chalcopyrite ZnGeAs2, biaxially strained by +1.2% in the (001) plane by Hartree-Fock => average volume per atom 24 Å^3/atom; vs lab value: unstrained ZnGeAs2 (I-42d): volume 22.40 Å³/atom (diffraction)
tetragonal MnCo5P (space group P4/mmm, #123) by DFT-HSE06 (remark: doubtful) => ΔE_f -0.2 eV/atom
orthorhombic Ba2Zn4Bi3P (space group C222, #21), biaxially strained by +1.5% in the (001) plane by PET-MAD-S 1.6 (machine-learned potential) (remark: doubtful: it relaxed to a cell whose proportions differ from the given one's by over 8%; without LO-TO splitting) => highest-frequency Γ mode without LO–TO splitting 206 cm^-1
trigonal Ba2CaMg6Sb6 (space group P-31m, #162) by PET-OMat-S (machine-learned potential) => ΔE_f -0.7 eV/atom
Fr2Cs3RbH6 (space group Cm) by PET-MAD-S 1.6 (machine-learned potential) => min. optical phonon freq. at Γ (imag. as negative) 29.47 cm^-1
orthorhombic Cd2Hg2S3Se (space group Amm2, #38) by vdW-DF3-opt2 (remark: doubtful: it includes the strain energy of another functional's geometry) => ΔE_f -0.4 eV/atom
orthorhombic NbW (space group Cmmm, #65), under 2.5 GPa by DFT-r2SCAN => electrical resistivity at 300 K 5 μΩ cm
tetragonal ZrTaNb (space group I4mm, #107) by DFT-PBEsol => mass density 10.59 g/cc, mean nearest-neighbour distance 2.836 Å, lattice parameter a 3.339 Å, length of lattice vector c 10.27 Å, mean bond length between the Zr site and its 14 nearest neighbours 3.137 Å
Bi4SSe5 (space group C2/m) by PET-MAD-S 1.6 (machine-learned potential) => polycrystalline shear modulus in the Voigt-Reuss-Hill approximation 16.39 GPa, isotropic Young's modulus in the Voigt–Reuss–Hill (VRH) scheme 40.82 GPa, Poisson's ratio (Voigt–Reuss–Hill average) 0.246, longitudinal wave velocity of the polycrystalline aggregate 2.652 km s⁻¹, polycrystalline transverse sound velocity 1.540 km s⁻¹, Debye temperature derived from elastic moduli 163.1 K
orthorhombic Cs4Na2Li2TeSe3 (space group Fmm2, #42), under 4.5 GPa by DFT-HSE06 => calculated minimum vertical band gap 3.169 eV
tetragonal Al2ScPd3 (space group P4/mmm, #123) by r2SCAN+SOC => average volume per atom 15 Å^3/atom
monoclinic NbWVC3 (space group Cm, #8) by PET-OMAD-S (machine-learned potential) => average volume per atom 10 Å^3/atom